Computed values

With HSE06@PBE, we obtain for monoclinic Zn5HgTe6 (Pm, monoclinic) a computed minimum vertical band gap of 1.558 eV.

With GW (G0W0 from LDA), we obtain for MgZnO2 (P3m1) a computed minimum vertical band gap of 3.734 eV. In experiments on MgZnO2 (alloy, P63mc), the band gap is 4.5 eV (film).

Calculations on pre-perovskite PbTiO3 (I4/m) with GGA-PBEsol yield a computed minimum vertical band gap of 2.174 eV.

Calculations on tetragonal ordered Ge0.5Si0.5O2 (P-421m, tetragonal) ((001) biaxial strain, ε = +1.2%) with revPBE yield a computed minimum vertical band gap of 2.769 eV.

With HSE06@PBE, we obtain for In3Ga3S2Se4 (Cm) (-3% uniaxial strain along [100]) a computed minimum vertical band gap of 1.212 eV.

With GW (G0W0 from PBE), we obtain for trigonal BiTiLaO6 (P312, trigonal) a computed minimum vertical band gap of 2.972 eV.

Calculations on rhombohedral InScO3 (R3c, rhombohedral) with GW (G0W0 from PBE) yield a computed minimum vertical band gap of 4.247 eV.

With HSE06@PBE, we obtain for monoclinic Zn2GeSiN4 (P21, monoclinic) ((001) biaxial strain, ε = +1%) a computed minimum vertical band gap of 4.200 eV.

Calculations on trigonal Bi2Mg2Sr (P-3m1, trigonal) with PBE0@PBE yield a computed minimum vertical band gap of 1.739 eV.

With RPBE, we obtain for zincblende indium(III) phosphide (F-43m, cubic) (uniaxially strained by +2% along [111], zero transverse strain) a computed minimum vertical band gap of 0.301 eV. Experiment gives InP (F-43m) a band gap of 1.3 eV (p-type).

Calculations on cubic potassium hexachlorotellurate with revPBE yield a computed minimum vertical band gap of 2.759 eV.

Calculations on hexagonal Zn2MgO3 (P63mc, hexagonal) with LDA yield a computed minimum vertical band gap of 1.281 eV. When Zn2MgO3 (alloy, P63mc) is measured, the band gap is 3.99 eV (film, optical transmission).

With r²SCAN, we obtain for K2Na2OI2 (I4/mmm) (+1.8% shear strain between [100] and [001]) a computed minimum vertical band gap of 1.996 eV.

With GGA-PBEsol, we obtain for rhombohedral Be2KBO3F2 (R32, rhombohedral) (at 15 GPa) a computed minimum vertical band gap of 8.247 eV. As measured, Be2KBO3F2 (R32) at ambient pressure has an optical gap of 8.43 eV (UV absorption edge).

With HSE06@PBE, we obtain for InGa2AlO6 (Cm) (+1.6% biaxial strain in the (001) plane) a computed minimum vertical band gap of 3.900 eV.

Calculations on alpha-silicon nitride (uniaxial strain ε = -1% along [0001]) with HSE06@PBE yield a computed minimum vertical band gap of 6.061 eV. In experiments on unstrained Si3N4 (P31c), the optical gap is 5.6 eV (powder, diffuse reflectance edge).